Calculated properties

When the potassium thallium zinc arsenide KTlZn2As2 (No. 164) is calculated with r2SCAN, the E_form is -0.4 eV per atom.

We ran PBEsol on ScCo2Ga4 (R-3m) (on the lattice of ScIr2Ga4) and found that its average DOS within approximately ±0.2 eV of the Fermi level is 0.663 states/eV per atom, its G_Hill is 31.14 GPa, its Young's modulus (Voigt–Reuss–Hill average) is 82.40 GPa, its c11 is 128.1 GPa, its c12 is 65.20 GPa and its c13 is 44.84 GPa.

We ran HSE06 on Mn5B2 (C2/c) (remark: doubtful: the result may owe much to the strain of another method's geometry) and found that its average DOS within approximately ±0.4 eV of the Fermi level is 0.312 states/eV per atom, its near-EF spin polarization is -17.14 % and its largest on-site spin moment is 3.156 μ_B.

When Ga4Pb4GeS12 (No. 114) (under biaxial strain of +3.6% in the (001) plane) is calculated with HSE06, the calculated minimum vertical band gap is 3.393 eV, the strain energy Es is 10.43 meV per atom and the direction-averaged in-plane stress σip (positive for tension) is 1.760 GPa. As measured, unstrained Ga4Pb4GeS12 (P-421c) has a band gap of 2.28 eV (optical absorption edge).

We ran rev-vdW-DF2 on VSb3S8 (R-3m) and found that its volume per atom is 23 Å^3/atom.

We ran PBEsol on Hf3Pt intermetallic (No. 223) (cell parameters taken from Ti3Pt) and found that its calculated band gap is 0.0 eV.

We ran vdW-DF3-opt1 on 2H-niobium diselenide (No. 194) (+1% uniaxial deformation along [11-20]) and found that its volume per atom is 22 Å^3/atom. In the lab, unstrained NbSe2 (P63/mmc) shows a volume of 21.44 Å³/atom (diffraction).

When Mg6SSeTe4 (P3m1) (+3.38% shear strain between [0001] and [11-20]) is calculated with PBEsol, the calculated band gap is 1.7 eV.

We ran MACE-MPA-0 (machine-learned potential) on Mn2Fe3Al4 intermetallic (No. 164) and found that its volume per atom is 12 Å^3/atom.

When C6H8Br4Hg2N2 (P-1) is calculated with PET-MAD-S 1.6+D3(BJ) (machine-learned potential), the E_form is -0.3 eV per atom.

When the hafnium cobalt ruthenium silicide Hf3Co2Ru2Si5 (No. 25) (cell parameters taken from Hf3Co2Ni2Si5) is calculated with r2SCAN, the calculated band gap is 0.0 eV.

When YCu2AlGa (I4mm) (at 5 GPa) is calculated with PBEsol, the average DOS within approximately ±0.2 eV of the Fermi level is 0.507 states/eV per atom.